1. NbRuIrCu (space group Pmmm): r2SCAN volume 14.2 Å³ per atom
2. L12 VPd$_{3}$, +2.25% uniaxial strain along [111]: HISS (remark: not the ground state; doubtful) volume 15.6 Å³ per atom; vs measured: unstrained VPd3 (I4/mmm): volume 14.34 Å³/atom (diffraction)
3. ordered TiPdCuIn$_{0.5}$Al$_{0.5}$ (space group P$\bar{4}$m2): BEEF-vdW volume 15.6 Å³ per atom
4. ordered Zr$_{0.75}$Ti$_{0.25}$TaSi (space group I4mm): r²SCAN-L volume 17.8 Å³ per atom
5. AlB2-type ScB$_{2}$, +3% uniaxial strain along [0001]: LDA volume 9.8 Å³ per atom; vs measured: unstrained ScB2 (P6/mmm): volume 10.08 Å³/atom (diffraction)
6. SrOF (space group C2/m): SevenNet-0 (machine-learned potential) volume 16.1 Å³ per atom
7. ScNb3Zr2 (space group P-62m): r2SCAN volume 20.7 Å³ per atom
8. B33 HfNi: PET-OMat-S (machine-learned potential) volume 16.2 Å³ per atom
9. Pt$_{4}$Ag (space group C2/m): OFR2 volume 15.4 Å³ per atom
10. Mg$_{2}$Ti$_{4}$CN (space group P$\bar{3}$m1): SCAN volume 15.0 Å³ per atom
11. Al$_{3}$P$_{2}$As (space group Imm2), +1.6% biaxial strain in the (001) plane: r2SCAN volume 21.6 Å³ per atom
12. AlN (space group R3m), -0.8% uniaxial strain along [0001]: MEAM (force field) volume 10.4 Å³ per atom; vs measured: unstrained AlN (P63mc): volume 10.43 Å³/atom (diffraction)
13. TiV (space group P21/m): WC volume 14.8 Å³ per atom
14. ordered Zr$_{0.75}$Ti$_{0.25}$F$_{2}$ (space group R3m): r²SCAN+D3(BJ) volume 13.1 Å³ per atom
15. GeSbTe3 (space group R3m), -1.6% uniaxial strain along [1-100]: rVV10 volume 31.7 Å³ per atom
16. HfZrGe2O8 (space group Cm), at 20 GPa: PBEsol volume 11.2 Å³ per atom
17. Hf$_{2}$Zr$_{2}$O (space group P$\bar{3}$m1): HISS volume 18.8 Å³ per atom
18. Sc$_{4}$Ir$_{2}$Au (space group R$\bar{3}$m): PBEsol volume 18.8 Å³ per atom
19. ordered In$_{0.5}$Ga$_{0.25}$Al$_{0.25}$P (space group P3m1), at 2 GPa: PBEsol+SOC volume 22.2 Å³ per atom
20. Cd4STe3 (space group Pmn21): HISS volume 32.1 Å³ per atom
21. YMoPb (space group P4/nmm): rMS-RPBEl volume 23.2 Å³ per atom
22. PtS (space group P4$_{2}$/m), +1.5% biaxial strain in the (001) plane: HSE06 volume 17.4 Å³ per atom; vs measured: unstrained PtS (P42/mmc): volume 18.36 Å³/atom (diffraction)
23. ordered Zn$_{0.25}$Hg$_{0.75}$Te (space group Amm2): BEEF-vdW volume 36.2 Å³ per atom
24. HfAg$_{5}$ (space group P4/mmm), +1% biaxial strain in the (001) plane: PBEsol volume 17.4 Å³ per atom
25. Hf3TiRu2Pt2Sb4 (space group C2): SevenNet-l3i5 (machine-learned potential) volume 21.0 Å³ per atom
26. Li$_{2}$BaAsP (space group I4mm): PET-OMat-S (machine-learned potential) volume 21.5 Å³ per atom
27. CaMg5As4 (space group P-3m1), -3% biaxial strain in the (10-10) plane: r²SCAN+rVV10 volume 21.2 Å³ per atom
28. InAl$_{3}$N$_{3}$P (space group Pm): rMS-RPBEl volume 13.9 Å³ per atom
29. RbLaIn$_{2}$Cl$_{6}$ (space group R3), -0.8% biaxial strain in the (10-10) plane: PET-OMat-S (machine-learned potential) volume 37.7 Å³ per atom
30. CsGaSe2 (space group C2/c): PET-OMat-S+D3(BJ) (machine-learned potential) volume 33.8 Å³ per atom
31. MgP2O6 (space group C2/m): r2SCAN volume 11.4 Å³ per atom
32. V$_{4}$GaSiC$_{2}$ (space group P$\bar{6}$m2): r²SCAN+SOC volume 11.5 Å³ per atom